First-principles data

* CsCl-type TlBr [Pm-3m]: vdW-DF2 K0 20 GPa [lab value: bulk modulus 21.3 GPa (CsCl structure, 300 K, isothermal, corrected from adiabatic value)]
* Cu12Sb4S13 [#217]: BLYP K0 47 GPa [lab value: bulk modulus 56.4 GPa (cubic tetrahedrite, low-pressure region, synchrotron X-ray diffraction in diamond anvil cell)]
* Mo2BC [Cmcm]: r²SCAN0 K0 367 GPa
* PbAlO(BO3) [#62]: r²SCAN+D3, Reuss's bound, as under hydrostatic pressure K0 82 GPa